Computed values

monoclinic HfTi2NbN4 (space group C2/m) by PET-OMat-S (machine-learned potential) => volume 10.5 Å³ per atom
Cd2SSe (space group P3m1) by PET-OMAD-S+D3(BJ) (machine-learned potential) => volume 25.6 Å³ per atom
cubic ZnS by PET-OMat-S (machine-learned potential) => volume 20.2 Å³ per atom [experimental value: volume = 19.09 Å³/atom (diffraction)]
PbSO3 (space group P21/m) by DFT (PBEsol) => volume 14.5 Å³ per atom [experimental value: volume = 14.77 Å³/atom (diffraction)]
InGaPAs (space group R3m) by PET-OMAD-S (machine-learned potential) => volume 24.1 Å³ per atom
elpasolite Cs2AgInCl6 by DFT-LDA => volume 27.0 Å³ per atom [experimental value: volume = 28.68 Å³/atom (213 K, diffraction)]
cubic SrCaTi2O6 (space group Fm-3m) by r2SCAN meta-GGA => volume 11.7 Å³ per atom
tetragonal VIr3 (space group I4/mmm) by DFT (PBEsol) => volume 13.7 Å³ per atom [experimental value: VIr3 (Pm-3m): volume = 13.85 Å³/atom (diffraction)]
monoclinic Au2Ag5PdIn2 (space group Pm) by DFT (PBEsol) => volume 17.5 Å³ per atom
monoclinic NbMoSe4 (space group Cm) by rev-vdW-DF2 => volume 20.9 Å³ per atom
alpha-quartz SiO2 by Vashishta (force field) => volume 12.6 Å³ per atom [experimental value: volume = 12.58 Å³/atom (diffraction)]
high-temperature BaGeO3 by DFT (PBEsol) => volume 16.7 Å³ per atom
monoclinic Sc5InN6 (space group C2/m) by r2SCAN meta-GGA => volume 11.7 Å³ per atom
triclinic KLi3PbO4 (space group P-1) by MACE-MPA-0 (machine-learned potential) => volume 12.9 Å³ per atom [experimental value: volume = 12.34 Å³/atom (diffraction)]
monoclinic BiAsSb2S2Te4 (space group Cm) by PBE+D3(BJ) => volume 28.7 Å³ per atom
monoclinic AlGa3O6 (space group Cm) by DFT (PBE) => volume 10.7 Å³ per atom
CsAuZrN2 (space group P-4m2) by DFT (PBEsol) => volume 21.3 Å³ per atom
rhombohedral CdZnTe2 (space group R3m) by PET-MAD-S 1.6 (machine-learned potential) => volume 31.8 Å³ per atom
orthorhombic CaZnO2 (space group Cmmm) by MACE-MPA-0 (machine-learned potential) => volume 15.7 Å³ per atom
monoclinic GaAlGeO5 (space group Pc) by r2SCAN meta-GGA => volume 11.8 Å³ per atom
cubic Cs2GeCl6 (space group Fm-3m) by PET-OMat-S (machine-learned potential) => volume 33.0 Å³ per atom [experimental value: volume = 29.56 Å³/atom (diffraction)]
KNaPb7 (space group P3m1) by r2SCAN meta-GGA => volume 34.4 Å³ per atom
body-centered cubic Na by PET-OMat-S (machine-learned potential) => volume 36.9 Å³ per atom [experimental value: volume = 37.71 Å³/atom (5 K, diffraction)]
Cd4Te3Se (space group P-43m) by bond-order (force field) => volume 32.3 Å³ per atom